## Sc₂Co₃Al(101̄0) (P6₃/mmc, no. 194)
r2SCAN results
γ_surf: 1.90 J/m^2

## Cu₂CdSiSe₂S₂ (Pmn2₁, no. 31)
r2SCAN+rVV10 results
formation energy: -0.54 eV/atom

## Nb2VS4 (Pnnm)
r2SCAN results
net magnetic moment μ: 0.00 μB per atom

## RbBi₂ (Fd3̄m, no. 227)
r2SCAN+rVV10 results
incompressibility: 33 GPa

## LiBa₂WO₆ (Fm3̄m, no. 225)
r2SCAN results
ρ: 6.80 g/cm^3
decomposition energy ΔEd (compound minus competing phases): 74 meV per atom
cohesion energy: 5.69 eV/atom
D(EF): 0.53 per eV per atom

## Sc₂CuAu (Fm3̄m, no. 225), neutral point defect V_Cu, Cu-rich
r2SCAN results
E_f: 0.84 eV

## ZrZn (Pm3̄m, no. 221)
r2SCAN results
G: 53 GPa
Young's modulus of elasticity: 137 GPa

## Ba₂CaO₃ (P3̄m1, no. 164)
r2SCAN results
ρ: 5.39 g/cm^3
decomposition energy ΔEd (compound minus competing phases): 89 meV per atom
cohesion energy: 5.27 eV/atom

## SrSi₄O₉ (Ama2, no. 40)
a search for surface states (r2SCAN) results
calculated in-gap extent of occupied surface states above the bulk VBM: 0.27 eV

## Ba3Ga4O9 (P-1)
HSE06 results
volume: 16.8 Å³ per atom

## Sr₂Fe₄GeAs₃(121) (Pmn2₁, no. 31)
r2SCAN results
γ_surf: 0.84 J/m^2

## orthorhombic copper germanate, compare: mixture
PBEsol results
volume calculated with the PBEsol functional: 12.29 Å³ per atom
PBEsol formation energy: -1.208 eV/atom
maximum local magnetic moment (PBEsol): 0.55 μ_B
observed: volume 11.95 Å³/atom (diffraction)

## CdPoO3 (R3c)
r2SCAN results
ρ: 8.18 g/cm^3
cohesion energy: 3.50 eV/atom

## NaYOs₃Si₃ (P4/nmm, no. 129)
r2SCAN results
formation energy: -0.46 eV/atom

## Al2Si8C7N3 (P-4m2)
r2SCAN results
volume: 10.2 Å³ per atom

## W2NiPt3 (C2/m), neutral Ni vacancy, Ni-rich
r2SCAN results
E_f: 1.64 eV